formula  space group  case  functional  remark  result  lab value
potassium strontium fluorocarbonate  P-6m2, #187  -  r2SCAN meta-GGA  -  mean atomic volume 16.0 A^3/atom  volume 16.07 Å³/atom (293 K, diffraction)
TaO2I  Cmcm  -  r2SCAN meta-GGA  -  mean atomic volume 19.7 A^3/atom  -
Be7P2Se4  P63/mmc, #194  -  r²SCAN+rVV10 with independent particles and HSE06's gap, where absorption reaches 1 per μm  by direct transitions alone, 1.50 eV above the indirect gap  photon energy at α = 1 × 10⁴ cm⁻¹ 3.65 eV  -
tetragonal silver tantalate  -  -  r2SCAN meta-GGA  -  theoretical band gap 2.09 eV  -
ilmenite zinc tin trioxide  -  -  r²SCAN, averaged at 300 K  -  avg. m_h* 3.45 mₑ  -
PdPtGe2Se2  P21  -  r2SCAN meta-GGA  -  high-frequency dielectric constant 24.72  -
YP2O6F  C2  -  DFT-LDA  -  net magnetization 0.00 μ_B/atom  -
RaInPbH  Pmn21  -  HSE06 hybrid DFT  -  theoretical direct band gap 0.31 eV  -
TmCuGaO4  R3m, #160  -  r2SCAN meta-GGA  -  ρ 7.32 g/cm³; ΔE vs. competing phases 93 meV atom⁻¹; electronic DOS g(E_F) 0.05 per eV per atom  -
KLa2PaO6  P-3m1  temperature: 300  Boltzmann equation in PET-MAD, on a structure that the potential relaxed and DFT didn't  -  relative coherence contribution to the lattice thermal conductivity at 300 K (BTE, machine-learned potential) 19 %; cutoff MFP giving half of the total lattice thermal conductivity at 300 K by the BTE with a machine-learned force field 7.8 nm  -
Hg2Ta2O7  Fd-3m  -  r²SCAN+rVV10  -  static k value 99.4  -
NaNiTe  P4/nmm  -  r²SCAN+rVV10  -  largest atomic magnetic moment 0.71 Bohr magnetons; magnetization 0.00 T; magnitude of the spin polarization at the Fermi level 0.0 %; ferromagnetic stabilization energy relative to the lowest competing magnetic order -4.9 meV per magnetic atom  -